Calculated properties

## ordered Mg₀.₅Zn₀.₅S (P-4m2), temperature: 300
Boltzmann equation in PET-MAD, on a structure that the potential relaxed and DFT didn't results
share of the lattice thermal conductivity that is tunnelling between modes at 300 K by the Boltzmann equation in a learned potential: 0.33 %
share of the heat-carrying phonons' scattering that is by four-phonon collisions at 300 K by the Boltzmann equation in a learned potential: 8.9 %
free path beyond which half of the heat is carried at 300 K by the Boltzmann equation in a learned potential: 112.8 nm
lattice thermal conductivity along a at 300 K by the Boltzmann equation in a learned potential: 23.12 W/(m K)
lattice thermal conductivity along b at 300 K by the Boltzmann equation in a learned potential: 23.12 W/(m K)
lattice thermal conductivity along c at 300 K by the Boltzmann equation in a learned potential: 16.80 W/(m K)

## Zn₂TiO₄ (P4₁22), temperature: 300
Boltzmann equation in PET-MAD, on a structure that the potential relaxed and DFT didn't results
share of the lattice thermal conductivity that is tunnelling between modes at 300 K by the Boltzmann equation in a learned potential: 16.41 %
share of the heat-carrying phonons' scattering that is by four-phonon collisions at 300 K by the Boltzmann equation in a learned potential: 8.7 %
free path beyond which half of the heat is carried at 300 K by the Boltzmann equation in a learned potential: 51.1 nm
lattice thermal conductivity along a at 300 K by the Boltzmann equation in a learned potential: 4.49 W/(m K)
lattice thermal conductivity along b at 300 K by the Boltzmann equation in a learned potential: 4.49 W/(m K)
lattice thermal conductivity along c at 300 K by the Boltzmann equation in a learned potential: 5.07 W/(m K)

## cubic spinel ZnGa₂O₄, temperature: 300
Boltzmann equation in PET-MAD, on a structure that the potential relaxed and DFT didn't results
share of the lattice thermal conductivity that is tunnelling between modes at 300 K by the Boltzmann equation in a learned potential: 3.73 %
share of the heat-carrying phonons' scattering that is by four-phonon collisions at 300 K by the Boltzmann equation in a learned potential: 5.1 %
free path beyond which half of the heat is carried at 300 K by the Boltzmann equation in a learned potential: 108.8 nm
lattice thermal conductivity along a at 300 K by the Boltzmann equation in a learned potential: 20.84 W/(m K)
lattice thermal conductivity along b at 300 K by the Boltzmann equation in a learned potential: 20.84 W/(m K)
lattice thermal conductivity along c at 300 K by the Boltzmann equation in a learned potential: 20.84 W/(m K)
experiment: thermal conductivity 22.1 W/(m K) (spinel, single crystal, 298 K), thermal conductivity 22.1 W/(m K) (single crystal, 295 K, laser flash diffusivity)

## Mg₃MoN₄ (P-43m), temperature: 300
Boltzmann equation in PET-MAD, on a structure that the potential relaxed and DFT didn't results
share of the lattice thermal conductivity that is tunnelling between modes at 300 K by the Boltzmann equation in a learned potential: 0.91 %
share of the heat-carrying phonons' scattering that is by four-phonon collisions at 300 K by the Boltzmann equation in a learned potential: 2.7 %
free path beyond which half of the heat is carried at 300 K by the Boltzmann equation in a learned potential: 136.5 nm
lattice thermal conductivity along a at 300 K by the Boltzmann equation in a learned potential: 51.68 W/(m K)
lattice thermal conductivity along b at 300 K by the Boltzmann equation in a learned potential: 51.68 W/(m K)
lattice thermal conductivity along c at 300 K by the Boltzmann equation in a learned potential: 51.68 W/(m K)

## Ba₆Sr₃Pb₃Cu₆Sn₆Sb₂S₃₂ (R3), temperature: 300
Boltzmann equation in PET-MAD, on a structure that the potential relaxed and DFT didn't results
share of the lattice thermal conductivity that is tunnelling between modes at 300 K by the Boltzmann equation in a learned potential: 49.33 %
share of the heat-carrying phonons' scattering that is by four-phonon collisions at 300 K by the Boltzmann equation in a learned potential: 15.1 %
free path beyond which half of the heat is carried at 300 K by the Boltzmann equation in a learned potential: 20.6 nm
lattice thermal conductivity along a at 300 K by the Boltzmann equation in a learned potential: 0.42 W/(m K)
lattice thermal conductivity along b at 300 K by the Boltzmann equation in a learned potential: 0.42 W/(m K)
lattice thermal conductivity along c at 300 K by the Boltzmann equation in a learned potential: 0.41 W/(m K)

## K2NaLiSi4 (P21/c), temperature: 300
Boltzmann equation in PET-MAD, on a structure that the potential relaxed and DFT didn't results
share of the lattice thermal conductivity that is tunnelling between modes at 300 K by the Boltzmann equation in a learned potential: 35.00 %
share of the heat-carrying phonons' scattering that is by four-phonon collisions at 300 K by the Boltzmann equation in a learned potential: 12.0 %
free path beyond which half of the heat is carried at 300 K by the Boltzmann equation in a learned potential: 7.2 nm
lattice thermal conductivity along a at 300 K by the Boltzmann equation in a learned potential: 0.63 W/(m K)
lattice thermal conductivity along b at 300 K by the Boltzmann equation in a learned potential: 0.89 W/(m K)
lattice thermal conductivity along c at 300 K by the Boltzmann equation in a learned potential: 0.52 W/(m K)

## B₄AsP₃ (I-42m), temperature: 300
Boltzmann equation in PET-MAD, on a structure that the potential relaxed and DFT didn't results
share of the lattice thermal conductivity that is tunnelling between modes at 300 K by the Boltzmann equation in a learned potential: 0.05 %
share of the heat-carrying phonons' scattering that is by four-phonon collisions at 300 K by the Boltzmann equation in a learned potential: 2.9 %
free path beyond which half of the heat is carried at 300 K by the Boltzmann equation in a learned potential: 808.1 nm
lattice thermal conductivity along a at 300 K by the Boltzmann equation in a learned potential: 283.09 W/(m K)
lattice thermal conductivity along b at 300 K by the Boltzmann equation in a learned potential: 283.09 W/(m K)
lattice thermal conductivity along c at 300 K by the Boltzmann equation in a learned potential: 264.78 W/(m K)

## CuCdAuSiTe₄ (I-4), temperature: 300
Boltzmann equation in PET-OMat, on a structure that the potential relaxed and DFT didn't results
share of the lattice thermal conductivity that is tunnelling between modes at 300 K by the Boltzmann equation in a learned potential: 22.72 %
share of the heat-carrying phonons' scattering that is by four-phonon collisions at 300 K by the Boltzmann equation in a learned potential: 33.1 %
free path beyond which half of the heat is carried at 300 K by the Boltzmann equation in a learned potential: 6.5 nm
lattice thermal conductivity along a at 300 K by the Boltzmann equation in a learned potential: 0.50 W/(m K)
lattice thermal conductivity along b at 300 K by the Boltzmann equation in a learned potential: 0.50 W/(m K)
lattice thermal conductivity along c at 300 K by the Boltzmann equation in a learned potential: 0.43 W/(m K)

## MgIn₂P₂ (P6₃/mmc), temperature: 300
Boltzmann equation in PET-MAD, on a structure that the potential relaxed and DFT didn't results
share of the lattice thermal conductivity that is tunnelling between modes at 300 K by the Boltzmann equation in a learned potential: 5.72 %
share of the heat-carrying phonons' scattering that is by four-phonon collisions at 300 K by the Boltzmann equation in a learned potential: 7.2 %
free path beyond which half of the heat is carried at 300 K by the Boltzmann equation in a learned potential: 30.1 nm
lattice thermal conductivity along a at 300 K by the Boltzmann equation in a learned potential: 3.00 W/(m K)
lattice thermal conductivity along b at 300 K by the Boltzmann equation in a learned potential: 3.00 W/(m K)
lattice thermal conductivity along c at 300 K by the Boltzmann equation in a learned potential: 3.70 W/(m K)

## Cu₂O (Pn-3m), temperature: 300
Boltzmann equation in PET-MAD, on a structure that the potential relaxed and DFT didn't results
share of the lattice thermal conductivity that is tunnelling between modes at 300 K by the Boltzmann equation in a learned potential: 5.94 %
share of the heat-carrying phonons' scattering that is by four-phonon collisions at 300 K by the Boltzmann equation in a learned potential: 33.3 %
free path beyond which half of the heat is carried at 300 K by the Boltzmann equation in a learned potential: 6.2 nm
lattice thermal conductivity along a at 300 K by the Boltzmann equation in a learned potential: 4.17 W/(m K)
lattice thermal conductivity along b at 300 K by the Boltzmann equation in a learned potential: 4.17 W/(m K)
lattice thermal conductivity along c at 300 K by the Boltzmann equation in a learned potential: 4.17 W/(m K)
experiment: thermal conductivity 5.58 W/(m K) (cuprite, 299 K), thermal conductivity 0.0544 W/(cm K) (296.6 K, 99.9% pure, crystals with polycrystalline interface)

## RhNbO₄ (I4₁md), temperature: 300
Boltzmann equation in PET-MAD, on a structure that the potential relaxed and DFT didn't results
share of the lattice thermal conductivity that is tunnelling between modes at 300 K by the Boltzmann equation in a learned potential: 6.37 %
share of the heat-carrying phonons' scattering that is by four-phonon collisions at 300 K by the Boltzmann equation in a learned potential: 8.8 %
free path beyond which half of the heat is carried at 300 K by the Boltzmann equation in a learned potential: 32.9 nm
lattice thermal conductivity along a at 300 K by the Boltzmann equation in a learned potential: 8.61 W/(m K)
lattice thermal conductivity along b at 300 K by the Boltzmann equation in a learned potential: 8.61 W/(m K)
lattice thermal conductivity along c at 300 K by the Boltzmann equation in a learned potential: 9.99 W/(m K)

## Fe₂GeO₄ (Fd-3m), temperature: 300, grain: 50
Boltzmann equation in PET-OMat, on a structure that the potential relaxed and DFT didn't results
share of the lattice thermal conductivity that is tunnelling between modes at 300 K by the Boltzmann equation in a learned potential: 4.96 %
share of the heat-carrying phonons' scattering that is by four-phonon collisions at 300 K by the Boltzmann equation in a learned potential: 4.7 %
free path beyond which half of the heat is carried at 300 K by the Boltzmann equation in a learned potential: 39.2 nm
lattice thermal conductivity along a at 300 K by the Boltzmann equation in a learned potential: 12.84 W/(m K)
lattice thermal conductivity along b at 300 K by the Boltzmann equation in a learned potential: 12.84 W/(m K)
lattice thermal conductivity along c at 300 K by the Boltzmann equation in a learned potential: 12.84 W/(m K)

## AgNdTe₂ (P3m1), temperature: 300
Boltzmann equation in PET-OMat, on a structure that the potential relaxed and DFT didn't results
share of the lattice thermal conductivity that is tunnelling between modes at 300 K by the Boltzmann equation in a learned potential: 9.57 %
share of the heat-carrying phonons' scattering that is by four-phonon collisions at 300 K by the Boltzmann equation in a learned potential: 20.6 %
free path beyond which half of the heat is carried at 300 K by the Boltzmann equation in a learned potential: 28.8 nm
lattice thermal conductivity along a at 300 K by the Boltzmann equation in a learned potential: 1.08 W/(m K)
lattice thermal conductivity along b at 300 K by the Boltzmann equation in a learned potential: 1.08 W/(m K)
lattice thermal conductivity along c at 300 K by the Boltzmann equation in a learned potential: 0.67 W/(m K)

## AgBaCuSiTe₄ (P3₁), temperature: 300
Boltzmann equation in PET-MAD, on a structure that the potential relaxed and DFT didn't results
share of the lattice thermal conductivity that is tunnelling between modes at 300 K by the Boltzmann equation in a learned potential: 26.15 %
share of the heat-carrying phonons' scattering that is by four-phonon collisions at 300 K by the Boltzmann equation in a learned potential: 11.7 %
free path beyond which half of the heat is carried at 300 K by the Boltzmann equation in a learned potential: 34.6 nm
lattice thermal conductivity along a at 300 K by the Boltzmann equation in a learned potential: 0.59 W/(m K)
lattice thermal conductivity along b at 300 K by the Boltzmann equation in a learned potential: 0.59 W/(m K)
lattice thermal conductivity along c at 300 K by the Boltzmann equation in a learned potential: 0.58 W/(m K)

## AgCrVO₃F₃ (P2₁2₁2₁), temperature: 300
Boltzmann equation in PET-OMat, on a structure that the potential relaxed and DFT didn't results
share of the lattice thermal conductivity that is tunnelling between modes at 300 K by the Boltzmann equation in a learned potential: 52.15 %
share of the heat-carrying phonons' scattering that is by four-phonon collisions at 300 K by the Boltzmann equation in a learned potential: 11.6 %
free path beyond which half of the heat is carried at 300 K by the Boltzmann equation in a learned potential: 1.3 nm
lattice thermal conductivity along a at 300 K by the Boltzmann equation in a learned potential: 0.99 W/(m K)
lattice thermal conductivity along b at 300 K by the Boltzmann equation in a learned potential: 1.12 W/(m K)
lattice thermal conductivity along c at 300 K by the Boltzmann equation in a learned potential: 0.85 W/(m K)

## Cu₃TiTe₃I (R3m), temperature: 300
Boltzmann equation in PET-MAD, on a structure that the potential relaxed and DFT didn't results
share of the lattice thermal conductivity that is tunnelling between modes at 300 K by the Boltzmann equation in a learned potential: 1.45 %
share of the heat-carrying phonons' scattering that is by four-phonon collisions at 300 K by the Boltzmann equation in a learned potential: 16.4 %
free path beyond which half of the heat is carried at 300 K by the Boltzmann equation in a learned potential: 104.9 nm
lattice thermal conductivity along a at 300 K by the Boltzmann equation in a learned potential: 3.07 W/(m K)
lattice thermal conductivity along b at 300 K by the Boltzmann equation in a learned potential: 3.07 W/(m K)
lattice thermal conductivity along c at 300 K by the Boltzmann equation in a learned potential: 3.80 W/(m K)